With GGA-PBEsol, we obtain for MgAgZn2 (Fm-3m) a lowest optical phonon frequency at Γ (imaginary shown as negative) of 124.0 cm^-1.
Calculations on an isolated sheet of InS with PBE+D4 yield an E_vac − E_VBM of 6.4 eV.
With GGA-PBEsol, we obtain for Ag (I4/mmm) a near-Fermi-level density of states (DOS, window half-width ≈ 0.2 eV) of 0.272 states/eV per atom and a mean magnitude of the group velocity on the Fermi surface of 13.98 10⁵ m/s.
Calculations on monoclinic GaAlP2 (Pm) (Pm configuration, 56% heteroatomic pairs) with GFN1-xTB (tight binding) yield a mean atomic volume of 22 Å³/atom.
With GGA-PBE, we obtain for CoCu2 (Fm-3m) an enthalpy of formation of 0.7 eV atom⁻¹.
With r²SCAN, we obtain for hexagonal GeSnO4 (P63mc) an enthalpy of formation of -1.5 eV atom⁻¹.
With PET-OMAD-S (machine-learned potential), we obtain for Sc2GaAl2N5 (R3m) a lowest optical phonon frequency at Γ (imaginary shown as negative) of 67.03 cm^-1.
With PET-OMat-S (machine-learned potential), we obtain for cubic Co4N (P-43m) a mean atomic volume of 10 Å³/atom.
Calculations on ScTa (P4/mmm) with MACE-MPA-0 (machine-learned potential) yield a mean atomic volume of 20 Å³/atom.
Calculations on spinel Ni3O4 with PET-OMAD-S (machine-learned potential) yield a bulk modulus K of 221 GPa.
With vdW-DF, we obtain for orthorhombic AlB3As4 (Imm2) (remark: doubtful: it includes the strain energy of another functional's geometry) an enthalpy of formation of 0.3 eV atom⁻¹.
With r²SCAN, we obtain for Ti3MoRuCo (P4mm) (+1% biaxial strain in the (001) plane) a near-Fermi-level density of states (DOS, window half-width ≈ 0.2 eV) of 0.675 states/eV per atom, a spin polarization around the Fermi energy of 4.91 % and a maximum site-projected spin moment of 1.269 Bohr magnetons.
As measured, NaNbO3 (Pm-3m) has a band gap of 3.29 eV (cubic perovskite). Calculations on cubic perovskite NaNbO3 with HSE06@PBE yield a calculated energy band gap of 3.5 eV.
Calculations on rhombohedral ZrVN2 (R-3m) with PET-OMAD-S (machine-learned potential) (remark: without LO-TO splitting) yield a maximum zone-center phonon frequency (no LO-TO splitting) of 586 cm^-1.
Measurements on BiSbO4 (C2/c) find a volume of 12.86 Å³/atom (293 K, diffraction). Calculations on BiSbO4 (Cmmm) with GGA-PBEsol yield a mean atomic volume of 14 Å³/atom.
Calculations on an isolated sheet of ZrPtS2Se2 (uniaxial ε = +1.5% along the shortest lattice translation) with GGA-PBEsol yield a hole conductivity effective mass (directional harmonic mean) of 0.670 mₑ, an E_strain of 1.901 meV/atom and a uniaxial stress (tension positive) of 1.146 N/m.
Calculations on hexagonal Ni2AsSb (P-6m2) (P = 2 GPa) with GGA-PBEsol yield a near-Fermi-level density of states (DOS, window half-width ≈ 0.2 eV) of 0.504 states/eV per atom and a mean magnitude of the group velocity on the Fermi surface of 5.947 10⁵ m/s.
Calculations on tetragonal CaAgCoAs2 (I-4m2) ((110)-plane biaxial strain: -2.25%) with GGA-PBE (remark: not the ground state) yield a near-Fermi-level density of states (DOS, window half-width ≈ 0.2 eV) of 0.640 states/eV per atom, a spin polarization around the Fermi energy of -50.13 % and a maximum site-projected spin moment of 1.083 Bohr magnetons.
Calculations on orthorhombic Mg7ZnSe8 (Cmmm) with r²SCAN yield a ΘD (elastic) of 383.5 K.
Calculations on an isolated sheet of Sc2SeTe2 with WC yield a hole conductivity effective mass (directional harmonic mean) of 0.174 mₑ.
Measurements on unstrained SnO2 (rutile, P42/mnm) find a highest zone-centre phonon of 777 cm⁻¹ (single crystal, B2g mode). With rigid-ion Morse (force field), we obtain for rutile SnO2 (P42/mnm) (-1% uniaxial strain along [001]) (remark: without LO-TO splitting) a maximum zone-center phonon frequency (no LO-TO splitting) of 860 cm^-1.
Calculations on tetragonal CsKMgTe2 (P-4m2) with PET-OMAD-S (machine-learned potential) yield a bulk modulus K of 21 GPa.
With PET-MAD-S 1.6 (machine-learned potential), we obtain for CaPdBr6 (R-3) a bulk modulus K of 27 GPa.
With GGA-PBEsol, we obtain for tetragonal MgZn3Te4 (I-42m) (uniaxially strained by -0.8% along [110]) a mean atomic volume of 29 Å³/atom.